Crystal, Symmetry, Case, Theory, Remark, Result, experiment
HfNb3CN3, Amm2, -, PET-OMat-S (machine-learned potential), -, frequency of the lowest Γ-point optical mode (negative values denote imaginary frequencies) 120.6 cm⁻¹, -
hexagonal ZnSiN2, P-6m2, -, PET-MAD-S 1.6 (machine-learned potential), -, formation energy from the elements 0.32 eV/atom, -
trigonal Ti2NbCP2, P3m1, -, SevenNet-l3i5 (machine-learned potential), -, frequency of the lowest Γ-point optical mode (negative values denote imaginary frequencies) 102.7 cm⁻¹, -
trigonal CoIr2Si6, P-3m1, "+2% uniaxial strain along [1-100], other dimensions held", PBE, -, mean nearest-neighbour distance 2.402 Å; minimum first-shell coordination distance d_min of Si 2.308 Å; maximum first-shell bond length around silicon 2.964 Å, -
zinc-blende GaSb, -, -, revPBE, -, average volume per atom 30.6 Å^3/atom, -
hexagonal Y2O3, P-3m1, -, r2SCAN+D3(BJ), -, compression modulus 155 GPa, "Y2O3 (C-type cubic bixbyite, Ia-3): bulk modulus = 147 GPa (powder, high-pressure XRD)"
monoclinic HfTaC2, P2/m, P2/m order, r2SCAN, -, density 13.59 g/cc; mean nearest-neighbour distance 2.256 Å; a 5.566 Å; lattice parameter b 3.213 Å; unit-cell parameter c 7.860 Å; lattice parameter β (conventional cell) 90.16 degrees, "Ta0.5Hf0.5C (alloy, rock salt, Fm-3m): density = 13.6 g/cm³ (X-ray diffraction)"
Sn2Sb2Te5, R3m, -1% biaxial strain in the (0001) plane, rev-vdW-DF2, -, average volume per atom 33.0 Å^3/atom, -
monoclinic Cu2CoSnSe4, C2, -, PBE, -, average volume per atom 23.2 Å^3/atom, Cu2CoSnSe4 (I-42m): volume = 22.72 Å³/atom (diffraction)
TiVPbS6, -, "sheet, on the lattice of TiVSnS6", revPBE, doubtful, workfunction 5.65 eV, -
rhombohedral ordered AlP0.8As0.2, R3m, -, PBE, -, "frequency of the lowest Γ-point optical mode (negative values denote imaginary frequencies) 63.00 cm⁻¹; relative permittivity εr (electronic contribution, averaged over directions) 8.372", -
tetragonal ZnSn2O3, P4/nmm, -, r2SCAN, doubtful: it includes the strain energy of another functional's geometry, formation energy from the elements -1.36 eV/atom, -